Calculated properties

crystal & symmetry & case & experiment & method & remark & result \\
\hline
Zn16SnSi16Sb31 & C2 & (201) surface & - & DFT-r2SCAN & - & surface energy per unit area 0.69 J m-2 \\
Ru2Si3 & #60 & - & band gap 1.04 eV (orthorhombic, single crystal) & DFT-HSE06 & - & calculated energy band gap 1.09 eV \\
Ca2Pd2Al & #15 & - & - & DFT (LDA) & - & K_0 75 GPa \\
GeTe & Pnma & - & GeTe (R3m): shear modulus 23.4 GPa (ultrasonic pulse-echo time of flight); GeTe (rhombohedral, R3m): Young's modulus 58.5 GPa (ceramic, 300 K, derived from ultrasonic sound velocities) & r²SCAN+D4 & - & shear modulus of elasticity 13 GPa; Young's modulus 34 GPa \\
(101) Pt3Ge surface & #140 & - & - & DFT-r2SCAN & on (101), nearest to Ge and Pt & dissociative adsorption barrier of gas-phase H2O (r2SCAN) 0.34 eV; r²SCAN barrier height ΔE‡ for dissociating adsorbed H2O 0.76 eV; E_TS(H2O dissociation, r²SCAN) 0.34 eV; r2SCAN dissociative adsorption energy of H2O (adjacent fragments) -0.37 eV \\
YNbN2 & #166 & - & - & DFT-r2SCAN & - & formation energy per atom -1.56 eV/atom \\
Heusler ScNi2Al & - & - & - & DFT-r2SCAN & - & density 5.80 g/cc; E_compound − E_competing phases -5 meV atom⁻¹; cohesive energy of the solid 4.85 eV/atom; density of states at the Fermi level 0.54 per eV per atom \\
HfTi7V16O56 & #148 & - & - & DFT-HSE06 & - & calculated energy band gap 3.55 eV \\